DFT results

MACE-MPA-0 (machine-learned potential) run on GaSbP2 (No. 115), on the lattice of GaAlP2 (remark: without LO-TO splitting) finished: highest Γ-point phonon frequency = 386 1/cm
DFT (PBEsol) run on HfTaSSe3, sheet finished: DOS within ~0.2 eV of EF = 0.330 states/eV per atom
DFT-LDA run on ordered AlSe0.75S0.25 (No. 156) (remark: doubtful: it includes the strain energy of another functional's geometry) finished: E_form = -0.74 eV/atom
PBE+D3(BJ) run on cubic HgF2, at 10 GPa (remark: without LO-TO splitting) finished: highest Γ-point phonon frequency = 271 1/cm
PBE+D3 run on antifluorite Mg2Sn (Fm-3m) finished: shear modulus (VRH average) = 24.22 GPa, Young's modulus (Voigt–Reuss–Hill average) = 61.11 GPa, C11 = 69.84 GPa, C12 = 29.16 GPa, C44 = 27.21 GPa, Poisson's ratio (Hill) = 0.262; vs experiment: shear modulus 34.2 GPa (single crystal, isotropic average of measured single-crystal elastic constants), C11 82.4 GPa (sound velocities), C12 20.8 GPa (sound velocities), C44 36.6 GPa
DFT (PBE) run on ordered MgS0.25Te0.75 (No. 115), +1.5% biaxial strain in the (001) plane, other dimensions held finished: E(ε) − E(0) = 3.541 meV per atom, average in-plane normal stress (+ tensile, − compressive) = 1.197 GPa
DFT-LDA run on GeSi2N4 (No. 6), -1.2% biaxial strain in the (100) plane finished: d_max from Si to its first coordination shell = 1.748 angstrom, lattice strain perpendicular to the (100) planes = 0.945 %
DFT (PBEsol) run on FeCoB2 (No. 31), -3% uniaxial strain along [010] (remark: doubtful) finished: E(ε) − E(0) = 5.588 meV per atom
DFT (PBE) run on CoRuSi2 (No. 99) finished: V/N = 12.4 Å^3/atom
SevenNet-l3i5 (machine-learned potential) run on TiCr2Ga6 (No. 21) finished: lowest q = 0 optical phonon frequency ν_opt (minus sign if imaginary) = 48.26 1/cm
Stillinger-Weber (force field) run on Cd2Zn2S3Se (No. 160), +1.5% uniaxial strain along [0001] finished: V/N = 23.0 Å^3/atom
hybrid DFT (HSE06) run on rock-salt GaN finished: calculated bandgap energy = 1.63 eV; vs experiment: GaN (hexagonal, P63mc): band gap 3.4 eV
r2SCAN+D3(BJ) run on Mg3P2 (P-3m1) finished: lowest q = 0 optical phonon frequency ν_opt (minus sign if imaginary) = 164.2 1/cm
PW91 run on MnCo2Ge (No. 225) finished: DOS within ~0.2 eV of EF = 0.330 states/eV per atom, ⟨vF⟩ = 4.994 10⁵ m/s, spin polarisation in the vicinity of the Fermi level = 96.70 %, largest local magnetic moment (spin contribution) = 3.011 μB; vs experiment: ordered moment 3.25 μB (for Mn, XMCD)
PBE+D3(BJ) run on ordered Ge0.5Si2.5N4 (No. 6) finished: conduction-band effective mass = 0.52 m0
PET-OMat-S (machine-learned potential) run on SrTiNi2Bi2 (No. 160) (remark: without LO-TO splitting) finished: highest Γ-point phonon frequency = 251 1/cm
PBE+U run on Eu2YMn (No. 62) finished: V/N = 33.0 Å^3/atom
DFT (PBEsol) run on ordered Ge0.25Si0.75 (No. 160), +3% biaxial strain in the (0001) plane (remark: without LO-TO splitting) finished: highest Γ-point phonon frequency = 471 1/cm; vs experiment: Ge0.25Si0.75 (diamond-type random alloy, Fd-3m): highest zone-centre phonon 502 cm⁻¹ (film, 300 K, Raman scattering)
DFT-LDA run on ScNbPS2 (No. 160) finished: DOS within ~0.2 eV of EF = 0.455 states/eV per atom
DFT (PBEsol) run on Ta3VS10 (No. 81) finished: direction-averaged hole mass mh (harmonic mean) = 0.716 m0
SevenNet-l3i5 (machine-learned potential) run on Ge2Sb2Se2Te3 (No. 8), +1.5% biaxial strain in the (100) plane, other dimensions held finished: E(ε) − E(0) = 3.239 meV per atom, average in-plane normal stress (+ tensile, − compressive) = 1.108 GPa
PET-OMat-S (machine-learned potential) run on AgLi2N (No. 123) (remark: without LO-TO splitting) finished: highest Γ-point phonon frequency = 654 1/cm
DFT (PBEsol) run on Bi2InGaO6 (P-6m2), at 4.5 GPa finished: ΔV/V0 = -2.821 %
r2SCAN+rVV10 run on PbSiCTe (No. 160), at 1 GPa finished: ΔV/V0 = -3.924 %
DFT (PBE) run on PbHgTe2 (No. 156) finished: V/N = 42.4 Å^3/atom
DFT (r2SCAN) run on Nb2CN (No. 44), +1.5% biaxial strain in the (010) plane finished: DOS within ~0.2 eV of EF = 0.533 states/eV per atom, ⟨vF⟩ = 3.393 10⁵ m/s, E(ε) − E(0) = 10.37 meV per atom, average in-plane normal stress (+ tensile, − compressive) = 9.663 GPa
GW (G₀W₀@PBE) run on h-MgO (P63/mmc) finished: calculated bandgap energy = 5.81 eV; vs experiment: MgO (Fm-3m): band gap 7.8 eV
DFT-LDA run on CsMgBr3 (No. 194), on the lattice of CsCdBr3 finished: conduction-band effective mass = 0.29 m0
DFT-LDA run on VSnSe4 (No. 164) finished: total magnetic moment per atom = 0.19 μB/atom
DFT (PBEsol) run on SrTi2SnO6 (No. 123) finished: E_form = -2.77 eV/atom
DFT (PBEsol) run on wolframite-type ZnWO4, +4.5% shear strain between [100] and [010] finished: conduction-band effective mass = 1.42 m0
DFT (PBE) run on Ti3CuAl2 (P2/m) finished: V/N = 15.6 Å^3/atom